Simulation summary

When substitutional Cd on the Al site (next to 1 N) in Al3N2P (P3m1) (16.7% Cd substitution) is calculated with PBE, the lattice constant a is 3.263 Å, the lattice constant c is 8.963 Å and the change in volume per atom is 2.275 %.
We ran PBEsol on Mo substituting for Ti in HfZrTiN3 (P3m1) (under +3% of biaxial strain in the (0001) plane, 1 in 4) and found that its lattice constant a is 3.230 Å, its lattice constant c is 7.442 Å, its mean distance from the doped site to its 6 nearest neighbours is 2.247 Å and its change in volume per atom is -0.264 %.
We ran PBEsol on Si substituting for As (site 2 of 2) in CrAsBr (R3m) (6.25% Si) and found that its lattice constant a is 7.101 Å, its lattice constant c is 17.06 Å, its mean distance from the doped site to its 3 nearest neighbours is 2.402 Å and its change in volume per atom is 0.351 %.
We ran PBE on substitutional Sn on the Al site (site 4 of 6) in Al2NiRu (P4mm) (8.33% Sn substitution) and found that its lattice constant a is 3.024 Å, its lattice constant c is 17.32 Å, its mean distance from the doped site to its 14 nearest neighbours is 2.796 Å and its change in volume per atom is 2.332 %.
We ran PBE on a (100) slab of Al3AsN2 (thickness t ≈ 10 Å (ordered-cell indices)) and found that its lattice constant a is 4.823 Å, its lattice constant b is 10.35 Å, its mean distance to the nearest neighbour is 1.971 Å and its height between the outermost atoms is 9.834 Å.
Experimentally, Ag2BaGeSe4 (I222) has a = 7.058, b = 7.263, c = 8.253 Å (single crystal, single-crystal X-ray diffraction, on the paper's own axes) and a density of 5.687 g/cm³ (orthorhombic, X-ray density). When Ag2BaGeSe4 (I222) is calculated with PBEsol, the lattice constant a is 6.980 Å, the lattice constant b is 7.224 Å, the lattice constant c is 8.205 Å, the density is 5.953 g/cm³, the mean distance to the nearest neighbour is 2.541 Å and the mean distance from Ag to its 5 nearest neighbours is 2.773 Å.
When CHf2N (R-3m) is calculated with PBEsol, the lattice constant a is 3.223 Å and the lattice constant c is 31.48 Å.
When HfZrN2 (P4/mmm) is calculated with PBEsol, the lattice constant a is 3.199 Å, the lattice constant c is 4.520 Å, the density is 10.69 g/cm³, the mean distance to the nearest neighbour is 2.260 Å and the shortest distance between two atoms is 2.260 Å.
When NbO5Ta (C2/m) is calculated with r2SCAN, the lattice constant a is 7.681 Å, the lattice constant b is 7.720 Å, the lattice constant c is 6.823 Å, the density is 6.064 g/cm³, the mean distance to the nearest neighbour is 1.928 Å and the β of the conventional cell is 106.7 °.
We ran PBEsol on TaNb3O8 (Cmmm) and found that its lattice constant a is 6.948 Å, its lattice constant b is 6.961 Å and its lattice constant c is 5.786 Å.
We ran PBE+D3(BJ) on Nb2WMoS8 (P3m1) and found that its lattice constant a is 3.224 Å and its lattice constant c is 23.94 Å.
Experimentally, ScBO3 (R-3c) has a = 4.748, c = 15.262 Å (calcite). We ran r2SCAN on calcite-type ScBO3 (R-3c) and found that its lattice constant a is 4.775 Å and its lattice constant c is 15.32 Å.
We ran PBEsol on PdNiGe2 (Pmn21) and found that its lattice constant a is 3.514 Å, its lattice constant b is 5.535 Å, its lattice constant c is 5.980 Å, its density is 8.861 g/cm³, its mean distance to the nearest neighbour is 2.405 Å and its shortest distance between two atoms is 2.396 Å.
When O8ScTa2Y (P2) is calculated with PBEsol, the lattice constant a is 4.958 Å, the lattice constant b is 5.642 Å, the lattice constant c is 5.173 Å, the density is 7.171 g/cm³, the mean distance to the nearest neighbour is 1.964 Å and the β of the conventional cell is 93.48 °.
When substitutional Cd on the Al site in AlBa2O6Ta (Fm-3m) (1/4 substitution) is calculated with PBEsol, the lattice constant a is 8.038 Å, the mean distance from the doped site to its 6 nearest neighbours is 2.109 Å and the change in volume per atom is 3.829 %.
We ran PBEsol on Ag2CuSn (Pmn2_1) and found that its lattice constant a is 4.604 Å, its lattice constant b is 4.976 Å, its lattice constant c is 5.858 Å, its density is 9.848 g/cm³, its mean distance to the nearest neighbour is 2.805 Å and its shortest distance between two atoms is 2.797 Å.
We ran PBEsol on Ag5CuSn2 (Pm) and found that its lattice constant a is 5.037 Å, its lattice constant b is 4.679 Å and its lattice constant c is 5.935 Å.
Measurements on NiO (R-3m) find a = 2.95, c = 7.212 Å (2 K, neutron powder diffraction). When NiO (R-3m) is calculated with PBEsol, the lattice constant a is 2.925 Å and the lattice constant c is 7.076 Å.
Experiment gives S2Sn (P-3m1) a = 3.646, c = 5.88 Å (CdI2 type) and a density of 4.5 g/cm³ (berndtite, synthetic). We ran PBE+D3(BJ) on 2H-S2Sn (P-3m1) and found that its lattice constant a is 3.671 Å, its lattice constant c is 5.796 Å, its density is 4.488 g/cm³, its mean distance to the nearest neighbour is 2.584 Å and its mean spacing of the layers is 5.795 Å.
In the lab, Sn (β (white, body-centred tetragonal), I41/amd) shows a density of 7.29 g/cm³. We ran PBEsol on hexagonal diamond Sn (P6_3/mmc) and found that its lattice constant a is 4.599 Å, its lattice constant c is 7.558 Å, its density is 5.696 g/cm³, its mean distance to the nearest neighbour is 2.819 Å and its shortest distance between two atoms other than H is 2.819 Å.
We ran PBE on substitutional Cu on the Ni site in CrB-type BNi (12.5% Cu substitution) and found that its lattice constant a is 2.974 Å, its lattice constant b is 7.393 Å, its lattice constant c is 2.986 Å, its mean distance from the doped site to its 7 nearest neighbours is 2.216 Å and its change in volume per atom is 1.424 %.
When substitutional Zn on the Al site in AlGaIn2P4 (R3m) (1/4 substitution) is calculated with PBE, the lattice constant a is 4.038 Å, the lattice constant c is 39.93 Å, the mean distance from the doped site to its 4 nearest neighbours is 2.418 Å and the change in volume per atom is -0.268 %.
In experiments on PtSi (Pnma), a = 5.61, b = 3.6, c = 5.95 Å (powder, X-ray diffraction, on the paper's own axes). We ran PBE on orthorhombic PtSi (Pnma) and found that its lattice constant a is 5.648 Å, its lattice constant b is 3.639 Å and its lattice constant c is 5.982 Å.
We ran LDA on substitutional Se on the N site (next to 4 Hf and 2 Zr) in C2Hf3N2Zr3 (P1) (1/6 substitution) and found that its lattice constant a is 3.288 Å, its lattice constant b is 5.693 Å, its lattice constant c is 8.035 Å, its mean distance from the doped site to its 6 nearest neighbours is 2.493 Å and its change in volume per atom is 3.813 %.
When Mo substituting for W (site 2 of 2) in MgZnW2O8 (P2) (1 in 4) is calculated with PBEsol, the lattice constant a is 4.681 Å, the lattice constant b is 5.696 Å, the lattice constant c is 4.919 Å, the mean distance from the doped site to its 6 nearest neighbours is 1.943 Å and the change in volume per atom is -0.289 %.
When GePd2Si (Cm) is calculated with LDA, the lattice constant a is 12.17 Å, the lattice constant b is 6.991 Å, the lattice constant c is 5.585 Å, the density is 8.766 g/cm³, the mean distance to the nearest neighbour is 2.433 Å and the β of the conventional cell is 90.10 °.
We ran PBE on substitutional Sb on the Ge site in Ge3N8Si3 (P-6) (1/6 substitution) and found that its lattice constant a is 7.998 Å, its lattice constant c is 3.050 Å, its mean distance from the doped site to its 4 nearest neighbours is 2.064 Å and its change in volume per atom is 3.320 %.
When TaW2N3 (Amm2) (under -1.5% of biaxial strain in the (100) plane ({0001} on the underlying hexagonal axes)) is calculated with PBEsol, the lattice constant a is 2.900 Å, the lattice constant b is 2.830 Å and the lattice constant c is 14.71 Å.
We ran PBEsol on substitutional N on the O site (next to 1 Cu and 1 La) in CuLaO4Sr (I4mm) (12.5% N substitution) and found that its lattice constant a is 3.842 Å, its lattice constant c is 12.24 Å, its mean distance from the doped site to its 2 nearest neighbours is 2.156 Å and its change in volume per atom is 0.022 %.
When substitutional Ni on the Si site (next to 6 Co, 1 Pt and 6 Si) in Co3PtSi4 (R3) (6.25% Ni substitution) is calculated with PBEsol, the lattice constant a is 6.318 Å, the lattice constant c is 7.950 Å, the mean distance from the doped site to its 13 nearest neighbours is 2.600 Å and the change in volume per atom is -0.100 %.
When HfSTe (P3m1) is calculated with PBE+D3(BJ), the lattice constant a is 3.734 Å and the lattice constant c is 24.95 Å.
We ran PBEsol on GeSi3 (R3m) and found that its lattice constant a is 3.880 Å, its lattice constant c is 18.99 Å, its density is 3.156 g/cm³, its mean distance to the nearest neighbour is 2.362 Å and its shortest distance between two atoms other than H is 2.349 Å.